Calculated properties

| Crystal | Symmetry | lab value | Functional | Spin magnetic moment μ_S on the uranium atom [μB] |
|---|---|---|---|---|
| alpha-uranium disilicide | - | - | revPBE | 1.75 |
| UB4 | P4/mbm | - | r2SCAN meta-GGA | 1.85 |
| uranium nitride (UN) | Fm-3m, no. 225 | ordered moment 0.75 μB (rocksalt, for U, neutron diffraction) | B3LYP | 1.78 |
| AlB2-type uranium diboride | - | - | revPBE+D3 | 0.00 |
| uranium trialuminide (UAl3) | Pm-3m, no. 221 | - | optB88-vdW | 2.12 |
| uranium trisilicide (USi3) | Pm-3m, no. 221 | - | DFT (PBEsol) | 0.00 |
| uraninite (uranium dioxide) | - | ordered moment 1.74 μB (fluorite, for U, 5 K) | revTPSS | 1.67 |
| uranium monoxide (UO) | Fm-3m, no. 225 | - | r²SCAN0 | 1.94 |